Calculated properties

Task: estimate the DFT-PBEsol result for Rh5Y [P6/mmm, no. 191] (compare: mixture).
Answer: GGA-PBEsol atomic volume 16.34 Å3/atom and E_form at the PBEsol level -0.261 eV atom⁻¹
In experiments on Rh5Y (P6/mmm), the volume is 16.38 Å³/atom (diffraction).

Q: What does DFT-PBEsol give for CaCu5 [P6/mmm] (compare: elements)?
A: The GGA-PBEsol atomic volume is 14.48 Å3/atom and the E_form at the PBEsol level is -0.105 eV atom⁻¹.

Task: estimate the DFT-PBEsol result for Th2GeN2 [I4/mmm, no. 139] (compare: mixture).
Answer: GGA-PBEsol atomic volume 20.67 Å3/atom, E_form at the PBEsol level -1.300 eV atom⁻¹ and largest magnetic moment on any atom in GGA-PBEsol 0.00 Bohr magnetons

Task: estimate the DFT-PBEsol result for ScBC [Cmcm, no. 63] (compare: mixture).
Answer: GGA-PBEsol atomic volume 10.47 Å3/atom and E_form at the PBEsol level -0.554 eV atom⁻¹

Task: estimate the DFT-PBEsol result for BiMgK [P4/nmm, no. 129] (compare: elements).
Answer: GGA-PBEsol atomic volume 33.01 Å3/atom and E_form at the PBEsol level -0.504 eV atom⁻¹

Q: What does DFT-PBEsol give for TaRe [Pm-3m] (compare: elements)?
A: The GGA-PBEsol atomic volume is 15.94 Å3/atom and the E_form at the PBEsol level is -0.406 eV atom⁻¹.

Q: What does DFT-PBEsol give for SrZrSe3 (strontium zirconium selenide) [Pnma, no. 62] (compare: mixture)?
A: The GGA-PBEsol atomic volume is 24.91 Å3/atom and the E_form at the PBEsol level is -1.633 eV atom⁻¹.

Q: What does DFT-PBEsol give for AuIn2 [Fm-3m] (compare: elements)?
A: The GGA-PBEsol atomic volume is 23.30 Å3/atom and the E_form at the PBEsol level is -0.251 eV atom⁻¹.
In the lab, it shows a volume of 22.91 Å³/atom (diffraction) and a formation enthalpy of -18 kcal/mol (298.15 K).

Q: What does DFT-PBEsol give for NiTiAs [Pnma, no. 62] (compare: elements)?
A: The GGA-PBEsol atomic volume is 13.36 Å3/atom and the E_form at the PBEsol level is -0.849 eV atom⁻¹.

Task: estimate the DFT-PBEsol result for Ti3S [Cmcm] (compare: mixture).
Answer: GGA-PBEsol atomic volume 14.55 Å3/atom and E_form at the PBEsol level -0.938 eV atom⁻¹

Task: estimate the DFT-PBEsol result for SnAc3I3 [I4_132, no. 214] (compare: elements).
Answer: GGA-PBEsol atomic volume 41.29 Å3/atom and E_form at the PBEsol level -1.167 eV atom⁻¹

Q: What does DFT-PBEsol give for CoP3 [Im-3] (compare: elements)?
A: The GGA-PBEsol atomic volume is 13.93 Å3/atom and the E_form at the PBEsol level is -0.626 eV atom⁻¹.
In experiments on CoP3 (Im-3), the volume is 14.33 Å³/atom (diffraction) and the formation enthalpy is -64 kcal/mol, or -0.694 eV/atom (298 K).